DFT results

[PET-OMat-S (machine-learned potential)] CoCl2, sheet, +3.6% biaxial strain in its plane: lowest optical phonon at the zone centre (negative if imaginary) = 141.3 cm⁻¹
[PBE] CuFeCoAu in Pmm2, -1.6% (001) biaxial strain: longest distance from Au to its first shell of neighbours = 3.141 Å, strain normal to the (001) plane = 3.226 %
[PET-OMAD-S (machine-learned potential)] ordered Ta0.5Nb0.5Bi in Cm: shear modulus (Hill average) = 42.71 GPa, Young's modulus (Hill average) = 114.3 GPa, Poisson's ratio (Hill average) = 0.338, longitudinal speed of sound in a polycrystal = 3.688 km/s, transverse speed of sound in a polycrystal = 1.826 km/s, elastic Debye temperature = 216.4 K
[PBEsol] Ga2NP in Cm, uniaxial ε_[100] = +2%, ε⊥ = 0: mean distance to the nearest neighbour = 2.070 Å, shortest distance from P to its first shell of neighbours = 2.286 Å, longest distance from P to its first shell of neighbours = 2.450 Å
[GFN1-xTB (tight binding)] TiO2 in P42/nmc, external pressure of 4 GPa (remark: doubtful: it relaxed to a cell whose proportions differ from the given one's by over 8%): volume = 9.2 Å³ per atom; vs observed: TiO2 (P42/mnm) at ambient pressure: volume 10.41 Å³/atom (diffraction)
[PBEsol] Mg2CdHg3O6 in R3, +2% (0001) biaxial strain, out-of-plane dimension fixed: mean distance to the nearest neighbour = 2.095 Å, shortest distance from Cd to its first shell of neighbours = 2.169 Å, longest distance from Cd to its first shell of neighbours = 2.260 Å
[r²SCAN] cubic CaTiO3 in Pm-3m, at 1.5 GPa: volume = 11.4 Å³ per atom; vs observed: CaTiO3 (Pnma) at ambient pressure: volume 11.18 Å³/atom (298 K, diffraction)
[PBEsol] AuAg in P63/mmc: formation energy = 0.23 eV per atom; vs observed: Ag0.5Au0.5 (alloy, Fm-3m): formation enthalpy -0.95 kcal/mol, or -0.0412 eV/atom (solid solution)